Computed values

## Al2In5P7 in Cm, silicon substituting for aluminum (site 1 of 2), site fraction 1/6
DFT (PBEsol) results
remark: doubtful
theoretical max. energy gap near EF: 0.705 eV

## Pb2MoZrHf2 in Immm, (001)-oriented surface, film 15.1 angstroms in thickness
DFT (PBEsol) results
γ_surf: 0.65 J m⁻²

## Zn2PdPt in Pmmm, (110)-oriented surface, film 6.6 angstroms in thickness
DFT (PBEsol) results
γ_surf: 1.51 J m⁻²

## TiW2HfO8 in Cmmm, (010)-oriented surface, film 10.3 angstroms in thickness
revPBE results
density of states N(E) averaged over approximately EF ± 0.2 eV: 0.534 states/eV per atom

## 3R-CaSi2 in R-3m, neutral silicon vacancy, biaxial ε∥ = -1.2% on (0001), 48 atoms/cell
r2SCAN meta-GGA results
density of states N(E) averaged over approximately EF ± 0.4 eV: 0.233 states/eV per atom

## K4Mg3NiF12 in Im-3m
r2SCAN meta-GGA results
max. atomic spin moment ms: 1.768 Bohr magnetons
formation energy referenced to the Pm-3m phases of KNiF3 and KMgF3: -2.769 meV per atom

## MgSrBaTeO6 in F-43m, nitrogen substituting for oxygen, 8.33% N doping
DFT (PBEsol) results
a-axis lattice constant: 8.045 Å
average bond length at the dopant site (2 nearest neighbors): 2.052 Å
ΔV/V (per-atom volumes): 1.115 %

## NiZn, (110) film, about 12 Å thick
DFT-LDA results
remark: doubtful
density of states N(E) averaged over approximately EF ± 0.2 eV: 0.413 states/eV per atom

## AuCa3 in Pnma
DFT (PBEsol) results
volume per atom: 31.5 Å3/atom
expt.: volume 33.03 Å³/atom (diffraction)

## Heusler Ru2TiSn in Fm-3m, (110) surface, 8.8 Å film
r2SCAN meta-GGA results
γ_surf: 2.21 J m⁻²

## IrCoW3Mo3 in R3
PET-OMat-S (machine-learned potential) results
shear modulus (VRH average): 100.3 GPa
Young's modulus (Voigt–Reuss–Hill average): 267.4 GPa
maximum phonon frequency at Γ (simulation cell): 280.3 1/cm
formation energy referenced to the Pm-3 phases of Mo6CoIr and W6CoIr: -4.552 meV per atom

## vacancy-ordered double perovskite Cs2SnCl6 in Fm-3m, (111) surface, 6.0 Å film
HSE06@PBE results
theoretical direct band gap: 4.352 eV
expt.: bulk Cs2SnCl6 (Fm-3m): optical gap 4.66 eV (diffuse reflectance)

## SnMgSTe in R3m
DFT-LDA results
a-axis lattice constant: 4.059 Å
cell parameter along the c axis: 20.21 Å

## scheelite-type ZrGeO4, (001)-oriented surface, film 7.9 angstroms in thickness
HSE06@PBE results
E_vac − E_VBM: 8.80 eV

## AlGaIn4As6 in P1, neutral aluminum-on-indium antisite (site 3 of 4), 24-atom supercell
DFT-LDA results
theoretical occupied-unoccupied gap: 0.046 eV

## InGa2Al3P6 in P31m
DFT (PBE) results
theoretical bandgap energy: 1.56 eV

## Al3SbAs2 in Cmc21
DFT (PBEsol) results
mean separation ⟨d⟩ between arsenic and its 4 closest neighbors: 2.468 Å

## ReHf3S8 in P-6m2
vdW-DF2 results
remark: doubtful
density of states N(E) averaged over approximately EF ± 0.4 eV: 0.275 states/eV per atom

## WVS4 in P-6m2, As substituting for S (next to 3 V), 25% As
PBE+D3(BJ) results
density of states N(E) averaged over approximately EF ± 0.4 eV: 0.429 states/eV per atom
DOS spin polarization near EF: 15.73 %
total spin magnetic moment of the cell: 0.366 Bohr magnetons
max. atomic spin moment ms: 0.360 Bohr magnetons

## Sn2Na in Fmmm, (100)-oriented surface, film 7.0 angstroms in thickness
DFT (PBE) results
remark: doubtful
density of states N(E) averaged over approximately EF ± 0.2 eV: 0.491 states/eV per atom

## B2 CoHf in Pm-3m
DFT (PBE) results
remark: not the ground state
magnetic moment per atom: 0.46 μB per atom

## IrNiSi2 in Pmc21, (010) surface, 17.9 Å film
MACE-MPA-0 (machine-learned potential) results
γ_surf: 2.41 J m⁻²

## InAlGaP3 in P3m1, magnesium substituting for aluminum, site fraction 1/4
PBE+D3(BJ) results
remark: doubtful: it includes the strain energy of another functional's geometry
substitutional energy: 0.90 eV

## PtNi in R-3m, (11-20)-oriented surface, film 5.4 angstroms in thickness
DFT-LDA results
remark: doubtful: it includes the strain energy of another functional's geometry
γ_surf: 2.93 J m⁻²